DFT results

- ZnSc2O4 spinel, (100) slab: DFT-r2SCAN (remark: may be polar) specific surface energy 1.7 J/m2
- orthorhombic Sc3GeS2 (No. 71), (105) slab: r²SCAN+rVV10 work function Φ 3.2 eV
- α′-Ga2S3 (No. 9): DFT-r2SCAN atomic volume 22 A^3/atom [experiment: volume = 21.34 Å³/atom (294 K, diffraction)]
- orthorhombic CsNdZnTe3 (No. 63), (010) slab: DFT-r2SCAN specific surface energy 0.2 J/m2